Simulation summary

Pt3Ag (space group Pm-3m), on the lattice of Pt3Zn by WC+SOC → Fermi-surface average of vF 4.043 10⁵ m/s
Cu2AlSn (space group P-6m2) by DFT-PBEsol → Fermi-surface average of vF 10.72 10⁵ m/s
MnNi (space group R-3m), on the lattice of MoNi by DFT-PBE → Fermi-surface average of vF 2.753 10⁵ m/s, spin polarisation near the Fermi level -29.46 %, largest local magnetic moment (spin contribution) 3.145 Bohr magnetons
HfMoN2 (space group P-3m1) by DFT-PBEsol → Fermi-surface average of vF 3.892 10⁵ m/s
osbornite (titanium mononitride) by WC (remark: doubtful) → Fermi-surface average of vF 7.308 10⁵ m/s
Sn2GeC (space group P3m1) by MS2 → Fermi-surface average of vF 4.039 10⁵ m/s
L11 NiCu, -2.4% uniaxial strain along [1-100] by rev-vdW-DF2 → Fermi-surface average of vF 3.781 10⁵ m/s
tantalum mononitride (space group Fm-3m), on the lattice of ZrN by DFT-PBEsol (remark: doubtful) → Fermi-surface average of vF 8.606 10⁵ m/s
full-Heusler Co2FeAl, +1.5% uniaxial strain along [001], other dimensions held by DFT-PBE → Fermi-surface average of vF 6.320 10⁵ m/s, largest local magnetic moment (spin contribution) 2.752 Bohr magnetons, strain energy per atom 1.743 meV atom⁻¹, uniaxial stress σ (positive in tension) 3.793 GPa [measured: CoFe0.5Al0.5 (Pm-3m): ordered moment = 2.68 μB (film, 10 nm, for Fe, 300 K, XMCD sum rules)]
titanium monoxide (space group P6_3/mmc) by DFT-PBE → Fermi-surface average of vF 1.990 10⁵ m/s
LiIn2 (space group P-3m1) by DFT (r2SCAN) → Fermi-surface average of vF 10.14 10⁵ m/s
ZrTiN2 (space group P-6m2) by PBE+SOC (remark: doubtful) → Fermi-surface average of vF 4.249 10⁵ m/s
Ni2NH (space group P-4m2), at 8 GPa by BLYP → Fermi-surface average of vF 1.703 10⁵ m/s
Ir2GaSn (space group P-6m2) by DFT-PBEsol → Fermi-surface average of vF 5.653 10⁵ m/s
TiTaRu2 (space group P4/mmm) by DFT-PBEsol → Fermi-surface average of vF 3.297 10⁵ m/s
AuCu3-type ScIn3 (space group Pm-3m) by r²SCAN+rVV10 (remark: doubtful) → Fermi-surface average of vF 6.109 10⁵ m/s
InCu2 (space group P-3m1) by DFT-PBEsol (remark: doubtful) → Fermi-surface average of vF 9.965 10⁵ m/s
cobalt(II) selenide (space group P6_3/mmc), +1.5% uniaxial strain along [0001] by DFT-PBEsol (remark: doubtful) → Fermi-surface average of vF 3.129 10⁵ m/s
CoAl (space group R-3m), -0.5% biaxial strain in the (0001) plane by DFT-PBE → Fermi-surface average of vF 2.623 10⁵ m/s, spin polarisation near the Fermi level -43.44 %, largest local magnetic moment (spin contribution) 1.403 Bohr magnetons, strain energy per atom 0.629 meV atom⁻¹, mean in-plane stress σ∥ (positive = tensile) -1.456 GPa
LaSnPb2 (space group P4/mmm) by DFT (r2SCAN) (remark: doubtful) → Fermi-surface average of vF 5.696 10⁵ m/s
Cu2InSn (space group P4/mmm) by WC → Fermi-surface average of vF 10.36 10⁵ m/s
Janus MoSSe, on the lattice of GeSSe by WC → Fermi-surface average of vF 2.269 10⁵ m/s
hafnium mononitride (space group P6_3/mmc) by DFT (LDA) (remark: doubtful) → Fermi-surface average of vF 5.041 10⁵ m/s
CuSiSb2 (space group P4/mmm), at 4 GPa by rSCAN (remark: doubtful) → Fermi-surface average of vF 10.63 10⁵ m/s
AgCuAl (space group P3m1), +6.75% shear strain between [1-100] and [11-20] by DFT (LDA) → Fermi-surface average of vF 9.209 10⁵ m/s
CdNiO2 (space group P3m1) by DFT (LDA) → Fermi-surface average of vF 1.748 10⁵ m/s, spin polarisation near the Fermi level -70.81 %, largest local magnetic moment (spin contribution) 1.389 Bohr magnetons
NiPt (space group P-6m2) by DFT-PBE (remark: doubtful) → Fermi-surface average of vF 2.368 10⁵ m/s
L12 PdPt3 by DFT (r2SCAN) (remark: doubtful) → Fermi-surface average of vF 2.893 10⁵ m/s
HgLi3 (space group I4/mmm) by DFT-PBE → Fermi-surface average of vF 7.681 10⁵ m/s
indium(III) arsenide (space group P4/mmm), on the lattice of InSb by SCAN (remark: doubtful) → Fermi-surface average of vF 10.79 10⁵ m/s
CuSnO2 (space group P4mm) by DFT (LDA) → Fermi-surface average of vF 3.666 10⁵ m/s
molybdenum mononitride (space group I4/mmm) by SCAN → Fermi-surface average of vF 4.967 10⁵ m/s